Computed values

MS-PBEl predicts that beta-TiBr₃ (at 3 GPa) (remark: doubtful: the k-mesh, or the interpolation on it, may be too coarse) has a net moment of 0.0 μB/atom.

vdW-DF2 gives Co₃In₂Ge [No. 65] a volume of 16 Å³/atom.

DFT-r2SCAN gives TaTi5C3N3 [P4mm] an energy of formation of -1.4 eV/atom.

HSE12s gives Ca2ZrSnN4 [P2/m] (at 2 GPa) a theoretical smallest direct gap of 2.394 eV.

Measurements on unstrained ZnIn2Se4 (I-4) find a volume of 26.60 Å³/atom (diffraction). r2SCAN+D4 predicts that ZnIn₂Se₄ [No. 111] (-1% biaxial strain parallel to (001)) has a volume of 27 Å³/atom.

DD-RSH-CAM+SOC predicts that Ca6SeTe5 [C2/m] has a theoretical band gap of 2.5 eV.

rSCAN gives TaRu₄CN₄ [No. 156] (remark: doubtful: it includes the strain energy of another functional's geometry) an energy of formation of 0.3 eV/atom.

DFT (LDA) predicts that SrRhAs [P63/mmc] has a volume of 22 Å³/atom.

DFT-r2SCAN predicts that MgHf₃N [No. 221] has a density of states within about 0.2 eV of the Fermi level of 0.520 states/eV per atom, a shear modulus (Hill average) of 69.99 GPa, a Young's modulus (Hill average) of 181.4 GPa, an elastic constant C11 of 236.6 GPa, an elastic constant C12 of 104.1 GPa and an elastic constant C44 of 72.61 GPa.

DFT-HSE06 predicts that NiGe [No. 141] has a density of states within about 0.2 eV of the Fermi level of 0.473 states/eV per atom and a mean Fermi velocity of 5.819 10⁵ m/s.

DFT-PBEsol predicts that Hf₈TeSeS₂ [No. 44] has an energy of formation of -0.9 eV/atom.

DFT-HSE06 gives YRuGe3 [I4mm] a density of states within about 0.2 eV of the Fermi level of 0.295 states/eV per atom, a shear modulus (Hill average) of 46.59 GPa, a Young's modulus (Hill average) of 123.1 GPa, an elastic constant C11 of 176.3 GPa, an elastic constant C12 of 73.20 GPa and an elastic constant C13 of 88.20 GPa.

DFT-PBEsol predicts that Eu₂HfZrP₄ [No. 10] (remark: not the ground state) has a net moment of 1.7 μB/atom.

DFT-HSE06 gives HfZnAl₂ [No. 139] (cell parameters taken from TaZnAl₂) a density of states within about 0.2 eV of the Fermi level of 0.477 states/eV per atom and a mean Fermi velocity of 6.201 10⁵ m/s.

PET-OMAD-S (machine-learned potential) gives LaRu₂Cu₂C [No. 123] a shear modulus (Hill average) of 57.62 GPa, a Young's modulus (Hill average) of 154.8 GPa, an elastic constant C11 of 343.4 GPa, an elastic constant C12 of 99.70 GPa, an elastic constant C13 of 97.07 GPa and an elastic constant C33 of 233.1 GPa.

PET-OMat-S (machine-learned potential) gives AlZn₃ [No. 166] (-3% biaxial strain parallel to (0001)) a volume of 16 Å³/atom.

GFN1-xTB (tight binding) gives SnSi2 [I-4m2] (at 4 GPa) a volume of 24 Å³/atom.

DFT-r2SCAN gives In₅N₂PAs₂ [No. 160] (+1.6% biaxial strain parallel to (0001)) a strain normal to the (0001) plane of -1.014 %.

DFT-PBEsol predicts that AgCdICl₂ [No. 8] has a highest zone-centre vibration of the computed cell of 239.8 cm⁻¹.

DFT-PBEsol gives Nb₂TiNi [No. 99] a resistivity times mean free path, ρλ (along c) of 18.17 10⁻¹⁶ Ω m².

DFT-r2SCAN predicts that BaPdSnSi₂ [No. 107] (applied [001]–[110] shear of +1.5%) (remark: without LO-TO splitting) has a top optical phonon of 279 cm-1.

WC predicts that Ba2CrSbSO5 [I4mm] has a net moment of 0.3 μB/atom.

DFT-r2SCAN predicts that Cs₂K₂AgAuSb₂ [No. 2] has a hole mass (harmonic mean over directions) of 3.165 m_e, a highest zone-centre vibration of the computed cell of 187.3 cm⁻¹ and an energy of mixing from CsKAgSb and CsKAuSb in the P21/m structure of 0.222 meV/atom.

DFT (LDA) predicts that KCaScF₆ [No. 174] has a theoretical band gap of 6.1 eV.